Calculated properties

r²SCAN+rVV10 predicts that CsTaO₂F₂ in P6̄2m, #189 has a density of 6.06 g/cm³ and a cohesive energy of 6.07 eV/atom.
PBE gives BPO₄ in C222₁, #20 a net moment of 0.00 μB per atom.
HSE06 gives Mn₃Fe₂Se₆ in C2, #5 a calculated band gap of 1.85 eV.
r²SCAN+rVV10 gives CsCl₅ in I4/mmm, #139 a volume of 32.3 Å³ per atom.
PBE gives aphthitalite (K₁.₅Na₀.₅SO₄) a net moment of 0.00 μB per atom.
r²SCAN+rVV10 gives BeSiTe₃ in C2/m, #12 a density of 4.47 g/cm³, an energy above competing phases of 68 meV/atom and a cohesive energy of 3.39 eV/atom.
r²SCAN gives NiMn₂PN₄ in Cm, #8 an energy of formation of -0.42 eV per atom.
r²SCAN predicts that CsAg2BaTe4 in I4mm has a density of 6.08 g/cm³, an energy above competing phases of 3 meV/atom, a cohesive energy of 3.07 eV/atom and a states at Fermi level of 0.258 per eV per atom.
r²SCAN linear response, mean field predicts that Ba2CrRuO6 in P63mc (transition: Curie) has a mean-field Curie temperature by linear response of 960 K.
a learned potential, on a structure that the potential relaxed and DFT didn't predicts that CoPd₄Cu in P6̄, #174 has a volume by a learned potential, on a structure that it relaxed and DFT didn't of 13.78 Å³ per atom, a formation energy by a learned potential, on a structure that it relaxed and DFT didn't of -0.032 eV per atom and an energy above rivals by a learned potential, on a structure that it relaxed and DFT didn't of 53 meV per atom.
PBE gives Ta₁₀V₂O₇ in Cmmm, #65 an energy of formation of -1.44 eV per atom.
HSEsol gives RbKNaSb in P6₃mc, #186 an energy of formation of -0.49 eV per atom.
r²SCAN+U+rVV10 gives NaMnCl4 in P21/c a volume of 23.1 Å³ per atom.
r²SCAN predicts that Sb₂O₃ in P4₁2₁2, #92 has a volume of 20.1 Å³ per atom. In the lab, Sb2O3 (Fd-3m) shows a volume of 17.10 Å³/atom (diffraction).
r²SCAN+rVV10 predicts that CsYTe₄ in P4/nbm, #125 has a net moment of 0.00 μB per atom.
r²SCAN predicts that GeCl₄ in P2₁/c, #14 has an electronic permittivity of 2.60.
HSEsol predicts that NaYS₂ in R3̄m, #166 has a calculated band gap of 3.13 eV. Experimentally, NaYS2 (R-3m) has a band gap of 4.01 eV (doped, band edge in photoluminescence excitation).
r²SCAN+U predicts that Li2MnFeO4 in P2/m has a volume of 9.2 Å³ per atom.
r²SCAN+U+rVV10 gives VCl₂ in Pbcm, #57 an energy of formation of -1.47 eV per atom. In experiments on VCl2 (P-3m1), the formation enthalpy is -452 kJ/mol (298 K).
r²SCAN gives Sr₂MgH₂O₂ in I4/mmm, #139 a calculated least direct gap of 4.35 eV.
r²SCAN+U+rVV10 predicts that VMoCl₆ in P6̄2m, #189 has a volume of 24.7 Å³ per atom.
HSEsol gives K₂SiP₂ in Ibam, #72 a volume of 26.5 Å³ per atom.
r²SCAN+U gives NaCaCrF₆ in P6₃22, #182 a calculated least direct gap of 4.24 eV.
r²SCAN+U gives NiFe₄Ti₃O₁₂ in P1̄, #2 (remark: the magnetic order is undecided) a largest atomic moment of 3.93 μB, a magnetisation of 0.00 T and a lead of parallel spins over the best other order of -74 meV per magnetic atom.
r²SCAN+rVV10 predicts that CdGa₂SiAs₄ in I4̄2m, #121 has a density of 5.21 g/cm³, an energy above competing phases of 11 meV/atom and a cohesive energy of 3.36 eV/atom.
r²SCAN+U gives Mn₃O₄ in Pbam, #55 a density of 5.29 g/cm³ and an energy above competing phases of 71 meV/atom. Measurements on Mn3O4 (hausmannite (alpha), I41/amd) find a density of 4.84 g/cm³.
r²SCAN+rVV10 predicts that Cs₃CoSe₃ in P1̄, #2 has a largest atomic moment of 2.50 μB, a magnetisation of 0.00 T and a lead of parallel spins over the best other order of -9 meV per magnetic atom.
r²SCAN predicts that CsBO₂ in Cmc2₁, #36 has a density of 3.97 g/cm³, an energy above competing phases of 43 meV/atom and a cohesive energy of 5.52 eV/atom. As measured, CsBO2 (cubic) has a density of 3.7 g/cm³ (approximate).
PBE0 gives Na(ClO4)He4 in Amm2 a calculated band gap of 8.78 eV.
r²SCAN predicts that AlB₄O₆N in P6₃mc, #186 has a density of 3.31 g/cm³, an energy above competing phases of -48 meV/atom and a cohesive energy of 6.76 eV/atom.
r²SCAN gives RbFe₂F₆ in Imma, #74 an energy of formation of -2.70 eV per atom.
r²SCAN+U predicts that Rb₂MnF₅ in P4/mmm, #123 has a density of 3.52 g/cm³.